{"formula": "As4 Mg1 Pb2 Zn1", "sg": "I-4", "xc": "r2SCAN+rVV10", "volume per atom [Å3/atom]": 27.5}
{"formula": "Ga1 Zr2", "sg": "I4/mcm", "xc": "HISS", "volume per atom [Å3/atom]": 20.4, "experiment": "volume 20.39 Å³/atom (diffraction)"}
{"formula": "ZrNi6Al", "sg": "P4/mmm", "case": "at 4 GPa", "xc": "EAM (force field)", "volume per atom [Å3/atom]": 12.1}
{"formula": "In3 N2 P1", "sg": "I-4m2", "xc": "N12", "volume per atom [Å3/atom]": 18.2}
{"formula": "Ca1 Mg1 O6 Ti2", "sg": "R3", "xc": "DFT-r2SCAN", "volume per atom [Å3/atom]": 11.1}
{"formula": "N2 Si1 Zn1", "sg": "R3m", "case": "at 6 GPa", "xc": "DFT-PBEsol", "volume per atom [Å3/atom]": 10.1}
{"formula": "KLiZrF6", "sg": "P312", "xc": "PET-MAD-S 1.6 (machine-learned potential)", "volume per atom [Å3/atom]": 15.9}
{"formula": "Au2 Ca1 Pd3", "sg": "Cmmm", "xc": "MS-PBEl", "volume per atom [Å3/atom]": 18.8}
{"formula": "chalcopyrite BeSiN2", "case": "-1% biaxial strain in the (110) plane", "xc": "DFT-r2SCAN", "volume per atom [Å3/atom]": 8.2, "experiment": "unstrained BeSiN2 (Pna21): volume 8.36 Å³/atom (diffraction)"}
{"formula": "Be3 Fe1", "sg": "P4/mmm", "case": "+0.8% uniaxial strain along [110]", "xc": "rev-vdW-DF2", "remark": "not the ground state", "volume per atom [Å3/atom]": 8.4}
{"formula": "Zr3Se2S", "sg": "R32", "xc": "WC", "volume per atom [Å3/atom]": 19.1}
{"formula": "Pt1 Ta1 Ti1 W1", "sg": "P4mm", "xc": "vdW-DF2", "volume per atom [Å3/atom]": 17.6}